Calculated properties

| compound | symmetry | case | observed | theory | theoretical smallest direct gap [eV] |
|---|---|---|---|---|---|
| Li2ZrF6 | P-31m | +1% biaxial strain in the (0001) plane | - | PBE0@PBE | 10.40 |
| GaAlN2O8 | C2 | +1.6% biaxial strain in the (001) plane | - | mBJ | 6.834 |
| GeSiO4 | Cmmm, orthorhombic | +1.12% [001]/[100] shear strain | - | HSE06 | 5.122 |
| Al6PAs5 | Pm, monoclinic | (001) in-plane biaxial strain of -3% | - | HSE06@PBE | 1.791 |
| SnSi4C5 | R3m, rhombohedral | - | - | LAK | 3.395 |
| Ge4SSe3 | Pm, monoclinic | (001) in-plane biaxial strain of +2.4% | - | HSE06@PBE | 1.564 |
| magnesium zinc oxide Mg2ZnO3 | P-3m1, trigonal | (0001) in-plane biaxial strain of +1.5% | - | HSE06@PBE | 4.956 |
| zirconium sulfide ZrS2 | P-3m1, trigonal | - | - | HSE06@PBE | 2.560 |
| SnGe3SeTe3 | Cm | +1% biaxial strain in the (001) plane | - | LDA | 0.563 |
| barium strontium titanium oxide BaSrTi2O6 | Pm, monoclinic | - | BaSrTi2O6 (alloy, Pm-3m): smallest direct gap 3.96 eV (film, optical transmittance) | PBE | 2.671 |
| copper oxide Cu2O | Pn-3m, cubic | [111] axis strained uniaxially by +3% | unstrained Cu2O (cubic, Pn-3m): band gap 2.17 eV (298 K) | LAK | 0.894 |
| Zr2N2S | Immm | - | - | r2SCAN | 2.082 |
| Mg2Cd6S3Se5 | Cm, monoclinic | (001) in-plane biaxial strain of +2% | - | PBE | 0.779 |
| Cd7ZnSe8 | P3m1 | - | - | HSE06@PBE | 1.392 |
| lithium gold sulfide LiAuS | Fddd, orthorhombic | biaxially strained by +3% in the (100) plane, cell otherwise fixed | - | HSE06@PBE | 2.338 |
| HfSnSeS3 | - | freestanding sheet, uniaxial ΔL/L_0 = +1.6% along the in-plane direction orthogonal to a shortest lattice vector | - | r2SCAN | 0.535 |
| In4Ga4S3Se5 | P3m1, trigonal | - | - | HSE06@PBE | 1.234 |
| WMoTe4 | - | sheet, +0.8% biaxial strain in its plane | - | PBE | 1.008 |
| zinc-blende ZnSe | F-43m, cubic | - | band gap 2.67 eV (zincblende) | mBJ | 2.659 |
| yttrium gallium aluminum oxide Y2GaAlO6 | R3, rhombohedral | - | - | HSE06 | 6.364 |
| BiSbSTe2 | R3m, rhombohedral | (0001) in-plane biaxial strain of +2% | - | PBE+D3(BJ) | 0.389 |
| W4SeS7 | Cm, monoclinic | - | - | GFN1-xTB (tight binding) | 1.961 |
| lead oxide PbO | - | freestanding sheet, +0.5% in-plane biaxial strain | - | HSE06@PBE | 3.927 |
| tungsten molybdenum sulfide WMoS4 | - | freestanding sheet | - | PBEsol | 1.712 |